DFT results

Calculations on C11b Hf₂Cu with r2SCAN+rVV10 yield an average volume per atom of 18.3 Å³/atom. Measurements on Hf2Cu (I4/mmm) find a volume of 18.64 Å³/atom (diffraction).
Calculations on the ReP₂ (10-1) surface in C2/m with r2SCAN yield a surface formation energy of 1.13 J m-2.